{"compound": "zinc blende cadmium telluride", "space_group": "F-43m", "system": "under an applied pressure of 2 GPa", "method": "PBEsol", "compression modulus [GPa]": 51, "measured": "CdTe (cubic, F-43m) at ambient pressure: bulk modulus = 42.4 GPa (298 K)"}
{"compound": "beryllium oxide (BeO)", "space_group": "P63/m", "method": "PBEsol", "compression modulus [GPa]": 173, "measured": "BeO (P63mc): bulk modulus = 212 GPa"}